Pb3SnS2Se2 [Pmmm, no. 47], -2% uniaxial strain along [100] by PET-OMAD-S (machine-learned potential) -> volume 26.4 Å³ per atom
cubic perovskite SrHfO3, at 4.5 GPa by r2SCAN (remark: doubtful) -> elastic constant C11 406.7 GPa, Poisson's ratio (Hill average) 0.256, longitudinal speed of sound in a polycrystal 6.703 km/s; vs observed: SrHfO3 (orthorhombic perovskite, Pnma) at ambient pressure: longitudinal speed of sound = 6118 m/s (ceramic, 298 K, 91% dense, ultrasonic pulse-echo)
SnGe3O8 [C2/m, no. 12], +1% uniaxial strain along [001], other dimensions held by rigid-ion Morse (force field) -> energy relative to the unstrained cell 1.240 meV/atom, uniaxial stress, positive in tension 3.936 GPa
Ge2SSe, atomically thin sheet by PBE (remark: doubtful) -> lattice constant b 4.311 Å
WS2, atomically thin sheet, +2.4% biaxial strain in its plane by PBE -> electron affinity 4.21 eV
florenskyite (TiFeP) by PBE -> volume 12.3 Å³ per atom
Sc2O3 [R-3c, no. 167], -2% uniaxial strain along [1-100] by PBEsol (remark: without LO-TO splitting) -> highest zone-center phonon 646 cm⁻¹; vs observed: unstrained Sc2O3 (Ia-3): highest zone-centre phonon = 669 cm⁻¹ (powder, Raman)
Pb5Ge11 [P3m1, no. 156], +2% biaxial strain in the (0001) plane by r2SCAN -> lattice constant a 4.369 Å, lattice constant c 28.23 Å, density 6.530 g/cm³, mean distance to the nearest neighbour 2.608 Å, shortest distance from Pb to its first shell of neighbours 2.705 Å, longest distance from Pb to its first shell of neighbours 2.756 Å
RbInZr2O6 [I-42m, no. 121], at 2 GPa by revPBE (remark: without LO-TO splitting) -> highest zone-center phonon 751 cm⁻¹
In2GaP3 [P3m1, no. 156] by HSE06 -> computed band gap 1.25 eV
Ba2Sn [Pnma, no. 62] by PBE -> lattice constant a 8.836 Å, lattice constant b 5.686 Å, lattice constant c 10.71 Å, density 4.856 g/cm³, mean distance to the nearest neighbour 3.543 Å, shortest distance from Ba to its first shell of neighbours 3.503 Å
Sn7Si [Cm, no. 8], +0.75% biaxial strain in the (001) plane by PBEsol -> density of states within about 0.2 eV of the Fermi level 0.081 states/eV per atom, energy relative to the unstrained cell 0.948 meV/atom, mean in-plane stress, positive in tension 0.598 GPa
MnFe4Co3 [Cmm2], -1.5% biaxial strain in the (001) plane by PBE -> volume 11.2 Å³ per atom
KBBF (KBe2BO3F2) [R32, no. 155], -1.5% biaxial strain in the (0001) plane by PBE -> lowest optical phonon at the zone centre (negative if imaginary) 70.05 cm⁻¹, mean electronic relative permittivity 2.153, long-wavelength refractive index (mean over directions) 1.467, birefringence (extraordinary less ordinary index) -0.086; vs observed: unstrained KBe2BO3F2 (R32): refractive index = 1.487 (at 400 nm, in the basal plane), size of the birefringence = 0.0848 (single crystal, at 546 nm)
BiSc2InN4 [P4/mmm, no. 123], +2% biaxial strain in the (001) plane by PBEsol -> density of states within about 0.2 eV of the Fermi level 0.141 states/eV per atom, energy relative to the unstrained cell 10.15 meV/atom, mean in-plane stress, positive in tension 6.143 GPa
TlInSSe [P4/mmm, no. 123], +1.2% biaxial strain in the (100) plane by PBE -> volume 25.8 Å³ per atom
wurtzite ZnSe [P63mc], +2% biaxial strain in the (0001) plane by PBEsol (remark: doubtful) -> static dielectric constant 10.5; vs observed: unstrained ZnSe (F-43m): static permittivity = 9.2 (300 K)
zinc-blende BP, +0.75% biaxial strain in the (001) plane by PBE -> energy relative to the unstrained cell 1.551 meV/atom, mean in-plane stress, positive in tension 2.783 GPa
CuMgSe2 [P-6m2] by revPBE+D3(BJ) -> density of states within about 0.4 eV of the Fermi level 0.459 states/eV per atom
NdMnO3 [Pm-3m, no. 221] by PBEsol (remark: not the ground state) -> volume 10.9 Å³ per atom; vs observed: NdMnO3 (Pnma): volume = 11.90 Å³/atom (diffraction)
BaPbHf2O6 [P4/mmm, no. 123] by PBE0 -> computed smallest direct gap 5.577 eV
LiCoFeF6 [P321, no. 150] by PBE+U -> formation energy -2.69 eV per atom
stannite Cu2MnSnS4, +1% biaxial strain in the (110) plane by MACE-MPA-0 (machine-learned potential) -> volume 20.8 Å³ per atom
CdHg5Se6 [Pm] by PBE -> mean distance from the Se site to its 4 nearest neighbours 2.707 Å
WO2Cl2 [Pmc21, no. 26], -1% uniaxial strain along [100] by rev-vdW-DF2 -> computed smallest direct gap 1.916 eV; vs observed: unstrained WO2Cl2 (Cc): band gap = 2.8 eV (UV-vis diffuse reflectance)
In2GaAl2N5 [R3m, no. 160], +2.4% biaxial strain in the (0001) plane, other dimensions held by PBEsol -> mean distance to the nearest neighbour 1.967 Å, shortest distance from Al to its first shell of neighbours 1.878 Å, longest distance from Al to its first shell of neighbours 2.014 Å
Al4As3Sb [Cm, no. 8] by RPBE+D3 -> electron effective mass 0.14 electron masses
wurtzite BeS by PBE -> formation energy -1.05 eV per atom; vs observed: BeS (F-43m): formation enthalpy = -55.8 kcal/mol, or -1.21 eV/atom (298 K)
TlBiI4 [Cmmm] by HSE06@PBE -> computed smallest direct gap 1.462 eV
Mg2SnGeN4 [Pc], +0.75% biaxial strain in the (100) plane by PET-MAD-S 1.6+D3(BJ) (machine-learned potential) -> volume 12.8 Å³ per atom
RuCo [R-3m, no. 166] by PBE (remark: not the ground state) -> volume 12.4 Å³ per atom
BaTiF6 [R-3] by PBE (remark: doubtful) -> electron effective mass 5.54 electron masses